At the DFT-HSE06 level, orthorhombic Mg3Te2Se (Cmc21) shows a computed bandgap energy of 3.37 eV. At the DFT-HSE06 level, CsBi2CuS4 (Cmc21) shows a computed bandgap energy of 1.29 eV. At the RPBE level, orthorhombic PdGeSb (Pbca) (remark: on (001)) shows a DFT-RPBE potential of zero charge (pzc) of -0.10 V and a double-layer capacitance (RPBE) of 15.7 μF/cm². At the r2SCAN+rVV10 level, orthorhombic WMo2O8 (Cmmm) shows a bulk modulus K of 237 GPa. According to DFT-r2SCAN, monoclinic VSiO3(010) surface (C2/c) has a surface energy γ of 1.38 J/m². According to DFT-r2SCAN, rhombohedral LuHfN2 (R-3m) has a bulk modulus K of 236 GPa. According to DFT-HSE06, orthorhombic LiSi2N3 (Cmc21) has a computed bandgap energy of 6.50 eV. Measurements on LiSi2N3 (Cmc21) find a band gap of 6.4 eV (powder). According to DFT-r2SCAN, tetragonal V4MoMn (P4/mmm) has an elongation of the crystal's equilibrium form of 1.02, a flatness of the Wulff construction of 1, a Wulff-averaged surface energy of 2.589 J/m² and a formation energy E_f of 5 nm NPs of 0.170 eV per atom. At the r2SCAN+rVV10 level, TbCoO3 (Pnma) shows a crystal density of 8.65 g/cm³ and a formation energy with respect to competing phases of -40 meV atom⁻¹. According to derived from HSE06, and from the study of self-trapping (r2SCAN, with the carrier's self-interaction removed), with any spin-orbit correction, trigonal K3I2Br (P-3m1) has a computed band gap (including any spin-orbit correction) minus the self-trapped hole level depth of 2.25 eV. At the DFT-r2SCAN level, orthorhombic RbVO3(120) surface (Pbcm) shows a valence band maximum below the vacuum level of 6.89 eV. At the DFT-r2SCAN level, cubic Y3Al3Cr2O12(110) surface (Ia-3d) (remark: may be polar) shows a surface energy γ of 2.03 J/m². According to DFT-HSE06, tetragonal NaIn7Te4Se16 (I-4) has a computed bandgap energy of 0.00 eV. According to RPBE, the (11-21) surface of Gd3Ir2In4 (P-6) has a CH3 adsorption energy (RPBE) of 0.50 eV. According to band alignment (HSE06, as a correction to r2SCAN+rVV10), zinc-blende BePo(110) surface has an energy difference EC − E(H⁺/H₂) at pH 7 (HSE06, vacuum scale) of 1.20 eV, an E(O₂/H₂O) − EV (HSE06, pH 7) of -0.23 eV and a HSE06 limiting driving force for water splitting at pH 7 on the most stable surface of -0.23 eV. According to r2SCAN+rVV10, the (001) surface of Ag8Hg16In7ZrSe32 (P1) (remark: perhaps lowered by a distortion) has a surface energy γ of 0.40 J/m². At the DFT-r2SCAN level, tetragonal Fe6AlGe (P4/mmm) shows a formation energy with respect to competing phases of 32 meV atom⁻¹, a cohesive energy per atom of 4.53 eV per atom and a DOS(EF) of 0.56 per eV per atom. At the r2SCANh level, rhombohedral Bi2GeTe4 (R-3m) shows a computed bandgap energy of 1.19 eV. In the lab, Bi2GeTe4 (R-3m) shows a band gap of 0.2 eV. At the DFT-r2SCAN level, HoU2Ni9 (R-3m) shows a crystal density of 11.81 g/cm³, a formation energy with respect to competing phases of -2 meV atom⁻¹ and a DOS(EF) of 0.78 per eV per atom. At the r2SCAN+D4 level, orthorhombic HoTeI (Pmmn) shows a bulk modulus K of 19 GPa. At the DFT-r2SCAN level, BiRhTe (P213) shows an electronic dielectric permittivity εel (r2SCAN meta-GGA) of 32.01. According to r2SCAN+rVV10, rhombohedral NaScTe2 (R-3m) has a bulk modulus K of 37 GPa. According to DFT-r2SCAN, B2 OsSi(211) surface has a vacuum work function of 4.99 eV. According to DD-r2SCANH with spin-orbit coupling, rhombohedral ZnInSbTe (R3m) has a computed bandgap energy of 0.86 eV.